DFT results

PBEsol predicts that AuPtRuV (space group Pmmm) has a ν_VRH of 0.295, a polycrystalline longitudinal elastic wave velocity v_l of 5.159 km s⁻¹, an isotropic aggregate V_S of 2.781 km s⁻¹ and a Debye temperature Θ_D from the average sound velocity of 379.4 K.

In experiments on AlRu (Pm-3m), the Poisson's ratio is 0.28 (polycrystal, experimental column of Table 8). r2SCAN predicts that B2 AlRu (space group Pm3̄m) has a ν_VRH of 0.275, a polycrystalline longitudinal elastic wave velocity v_l of 6.896 km s⁻¹, an isotropic aggregate V_S of 3.844 km s⁻¹ and a Debye temperature Θ_D from the average sound velocity of 538.3 K.

PBEsol predicts that V3W5 (space group Im-3m) has a ν_VRH of 0.319, a polycrystalline longitudinal elastic wave velocity v_l of 5.347 km s⁻¹, an isotropic aggregate V_S of 2.758 km s⁻¹ and a Debye temperature Θ_D from the average sound velocity of 376.2 K.

PBEsol gives Ni4GaGe3 (space group Im-3m) a ν_VRH of 0.425, a polycrystalline longitudinal elastic wave velocity v_l of 4.648 km s⁻¹, an isotropic aggregate V_S of 1.680 km s⁻¹ and a Debye temperature Θ_D from the average sound velocity of 245.8 K.

PBEsol gives AuPtTi₂ (space group Cmmm) a ν_VRH of 0.317, a polycrystalline longitudinal elastic wave velocity v_l of 4.782 km s⁻¹, an isotropic aggregate V_S of 2.477 km s⁻¹ and a Debye temperature Θ_D from the average sound velocity of 331.1 K.

PBEsol predicts that MgYAu4 (space group F-43m) has a ν_VRH of 0.385, a polycrystalline longitudinal elastic wave velocity v_l of 3.570 km s⁻¹, an isotropic aggregate V_S of 1.543 km s⁻¹ and a Debye temperature Θ_D from the average sound velocity of 192.9 K.

PBEsol gives Ru₆Hf₂C (space group Fm3̄m) a ν_VRH of 0.296, a polycrystalline longitudinal elastic wave velocity v_l of 5.870 km s⁻¹, an isotropic aggregate V_S of 3.157 km s⁻¹ and a Debye temperature Θ_D from the average sound velocity of 437.3 K.

r2SCAN predicts that IrAsTe (space group P213) has a ν_VRH of 0.226, a polycrystalline longitudinal elastic wave velocity v_l of 5.134 km s⁻¹, an isotropic aggregate V_S of 3.054 km s⁻¹ and a Debye temperature Θ_D from the average sound velocity of 371.4 K.

LDA predicts that VAlO₄ (space group F4̄3m) has a ν_VRH of 0.406, a polycrystalline longitudinal elastic wave velocity v_l of 8.238 km s⁻¹, an isotropic aggregate V_S of 3.283 km s⁻¹ and a Debye temperature Θ_D from the average sound velocity of 402.2 K.

r2SCAN gives RuVAs (space group F4̄3m) a ν_VRH of 0.357, a polycrystalline longitudinal elastic wave velocity v_l of 5.970 km s⁻¹, an isotropic aggregate V_S of 2.815 km s⁻¹ and a Debye temperature Θ_D from the average sound velocity of 375.2 K.

PBEsol gives Re₂TaTi (space group Pmmm) a ν_VRH of 0.315, a polycrystalline longitudinal elastic wave velocity v_l of 5.125 km s⁻¹, an isotropic aggregate V_S of 2.662 km s⁻¹ and a Debye temperature Θ_D from the average sound velocity of 357.1 K.

In experiments on LaSe (Fm-3m), the Debye temperature is 231 K (NaCl type, calorimetric, from specific heat at helium temperatures). r2SCAN predicts that rock-salt LaSe (space group Fm3̄m) has a ν_VRH of 0.294, a polycrystalline longitudinal elastic wave velocity v_l of 4.342 km s⁻¹, an isotropic aggregate V_S of 2.345 km s⁻¹ and a Debye temperature Θ_D from the average sound velocity of 255.3 K.

In experiments on SnSe (Pnma), the Poisson's ratio is 0.37 (ultrasonic pulse echo), the transverse speed of sound is 1250 m/s (ultrasonic pulse echo) and the Debye temperature is 141 K (from elastic constants, ultrasonic pulse echo). In experiments on SnSe (α, Pnma), the longitudinal speed of sound is 2717 m/s. r2SCAN gives rock-salt SnSe (space group Fm3̄m) a ν_VRH of 0.248, a polycrystalline longitudinal elastic wave velocity v_l of 3.987 km s⁻¹, an isotropic aggregate V_S of 2.308 km s⁻¹ and a Debye temperature Θ_D from the average sound velocity of 253.3 K.

PBEsol gives Cu₄ZrCd (space group F4̄3m) a ν_VRH of 0.294, a polycrystalline longitudinal elastic wave velocity v_l of 5.164 km s⁻¹, an isotropic aggregate V_S of 2.787 km s⁻¹ and a Debye temperature Θ_D from the average sound velocity of 384.1 K.

PBEsol gives RuCs₂Br₆ (space group Fm3̄m) a ν_VRH of 0.278, a polycrystalline longitudinal elastic wave velocity v_l of 2.047 km s⁻¹, an isotropic aggregate V_S of 1.135 km s⁻¹ and a Debye temperature Θ_D from the average sound velocity of 118.0 K.

HSE06 predicts that Ru₃ZrB (space group Pm3̄m) has a ν_VRH of 0.234, a polycrystalline longitudinal elastic wave velocity v_l of 7.072 km s⁻¹, an isotropic aggregate V_S of 4.166 km s⁻¹ and a Debye temperature Θ_D from the average sound velocity of 575.8 K.